Calculated properties

Q: What does PET-OMat-S (machine-learned potential) give for Ni₂PCl in #156 (remark: without LO-TO splitting)?
A: The top zone-centre optical mode is 421 cm^-1.

Q: What does SevenNet-l3i5 (machine-learned potential) give for CaOsO₃ in #140 (remark: without LO-TO splitting)?
A: The top zone-centre optical mode is 720 cm^-1.

Task: estimate the PBEsol result for Al6TeO12 in R-3 (remark: without LO-TO splitting).
Answer: top zone-centre optical mode 786 cm^-1

Task: estimate the PET-OMAD-S (machine-learned potential) result for ordered Cd₀.₅Zn₀.₅O in #156 ((0001)-plane biaxial strain: +2.4%) (remark: without LO-TO splitting).
Answer: top zone-centre optical mode 503 cm^-1

Q: What does PBEsol give for inverse perovskite La₃InN (-3% biaxial strain in (001), no Poisson relaxation) (remark: without LO-TO splitting)?
A: The top zone-centre optical mode is 368 cm^-1.

Q: What does SevenNet-0 (machine-learned potential) give for Co₃NiCu in #160 (remark: without LO-TO splitting)?
A: The top zone-centre optical mode is 276 cm^-1.

Task: estimate the PBEsol result for NaCl-type lithium iodide (remark: without LO-TO splitting).
Answer: top zone-centre optical mode 159 cm^-1
As measured, LiI (Fm-3m) has a highest zone-centre phonon of 144 cm⁻¹ (film, far-infrared transmission).

Task: estimate the PBE+D3(BJ) result for WSTe in #164 ((0001)-plane biaxial strain: -0.75%) (remark: without LO-TO splitting).
Answer: top zone-centre optical mode 404 cm^-1

Q: What does SevenNet-0 (machine-learned potential) give for HgLaTe₂ in #166 (remark: without LO-TO splitting)?
A: The top zone-centre optical mode is 113 cm^-1.

Task: estimate the PBEsol result for NaInS₂ in #166 ((0001)-plane biaxial strain: +1%) (remark: without LO-TO splitting).
Answer: top zone-centre optical mode 278 cm^-1
As measured, NaInS2 (rhombohedral layered, R-3m) has a highest zone-centre phonon of 293 cm⁻¹ (film, 300 K, Raman).

Task: estimate the MACE-MPA-0 (machine-learned potential) result for B2 TiRu ((111)-plane biaxial strain: +3.6%) (remark: without LO-TO splitting).
Answer: top zone-centre optical mode 217 cm^-1

Q: What does LDA give for D022 VAl3 in I4/mmm (remark: without LO-TO splitting)?
A: The top zone-centre optical mode is 396 cm^-1.

Q: What does PET-OMAD-S (machine-learned potential) give for Na2HfMoO6 in R3 (remark: without LO-TO splitting)?
A: The top zone-centre optical mode is 889 cm^-1.

Q: What does EAM (force field) give for Fe₈CuNi₃ in #164 (remark: without LO-TO splitting)?
A: The top zone-centre optical mode is 280 cm^-1.

Task: estimate the PET-OMAD-S (machine-learned potential) result for beta-brass (CuZn) in #221 (P = 5 GPa) (remark: without LO-TO splitting).
Answer: top zone-centre optical mode 223 cm^-1

Q: What does MACE-MPA-0+D3(BJ) (machine-learned potential) give for berndtite (tin disulfide) in #164 (remark: without LO-TO splitting)?
A: The top zone-centre optical mode is 320 cm^-1.
When it is measured, the highest zone-centre phonon is 339 cm⁻¹ (single crystal, room-temperature far-infrared reflectivity).

Q: What does PET-OMAD-S (machine-learned potential) give for ordered Cd₀.₂₅Hg₀.₂₅Mg₀.₅Se in #25 (+1.5% [010]/[100] shear strain) (remark: without LO-TO splitting)?
A: The top zone-centre optical mode is 276 cm^-1.

Q: What does PET-OMAD-S (machine-learned potential) give for Cd2ZnS2Se in P3m1 (remark: without LO-TO splitting)?
A: The top zone-centre optical mode is 316 cm^-1.

Q: What does SevenNet-l3i5+D3(BJ) (machine-learned potential) give for ordered AlTe₀.₂₅Se₀.₂₅S₀.₅ in #156 ((0001)-plane biaxial strain: +1%) (remark: without LO-TO splitting)?
A: The top zone-centre optical mode is 515 cm^-1.

Task: estimate the r2SCAN result for ThHg₂ in #194 ((101̄0)-plane biaxial strain: -3.6%) (remark: without LO-TO splitting).
Answer: top zone-centre optical mode 135 cm^-1

Task: estimate the CHGNet 0.3.0 (machine-learned potential) result for rock-salt NbC in Fm-3m (at 3 GPa) (remark: without LO-TO splitting).
Answer: top zone-centre optical mode 154 cm^-1
When NbC (Fm-3m) at ambient pressure is measured, the zone-centre TO phonon is 567 cm⁻¹ (zone-centre optical mode, TO and LO not distinguished).

Q: What does PBEsol+U give for MgTiO₃ (magnesium titanate) in #160 (remark: without LO-TO splitting)?
A: The top zone-centre optical mode is 707 cm^-1.
In experiments on MgTiO3 (R-3), the highest zone-centre phonon is 714 cm⁻¹ (powder, 293 K, Raman spectroscopy).

Task: estimate the SevenNet-0 (machine-learned potential) result for SiCO₄ in #3 ((001)-plane biaxial strain: +1.5%) (remark: without LO-TO splitting).
Answer: top zone-centre optical mode 1218 cm^-1

Task: estimate the PBE result for TlAl₂P₃ in #119 (remark: without LO-TO splitting).
Answer: top zone-centre optical mode 411 cm^-1

Q: What does SevenNet-0+D3(BJ) (machine-learned potential) give for NaVS₃ in #161 (remark: without LO-TO splitting)?
A: The top zone-centre optical mode is 449 cm^-1.

Q: What does PET-OMat-S (machine-learned potential) give for an isolated sheet of WS₂ (tungsten disulfide) (+1.6% in-plane uniaxial strain perpendicular to the shortest lattice vector) (remark: without LO-TO splitting)?
A: The top zone-centre optical mode is 423 cm^-1.

Task: estimate the PBEsol result for ordered CoGa₀.₅Al₀.₅ in #123 (+3% uniaxial deformation along [110], cell otherwise fixed) (remark: without LO-TO splitting).
Answer: top zone-centre optical mode 353 cm^-1

Task: estimate the MACE-MPA-0 (machine-learned potential) result for PbSn in #166 (+3% biaxial strain in (101̄0), no Poisson relaxation) (remark: without LO-TO splitting).
Answer: top zone-centre optical mode 59 cm^-1

Task: estimate the PET-OMat-S (machine-learned potential) result for double perovskite BYNO (remark: without LO-TO splitting).
Answer: top zone-centre optical mode 774 cm^-1
Experiment gives it a highest zone-centre phonon of 806 cm⁻¹ (powder, Raman).

Q: What does MACE-MPA-0 (machine-learned potential) give for In4P2AsSb in P-4m2 (at 6 GPa) (remark: without LO-TO splitting)?
A: The top zone-centre optical mode is 333 cm^-1.

Q: What does PBEsol give for ordered Mg₀.₅Zn₀.₅O in #156 ((0001)-plane biaxial strain: -4.5%) (remark: without LO-TO splitting)?
A: The top zone-centre optical mode is 573 cm^-1.

Q: What does RPBE+D4 give for Mg2ZnO3 in P-3m1 (remark: without LO-TO splitting)?
A: The top zone-centre optical mode is 611 cm^-1.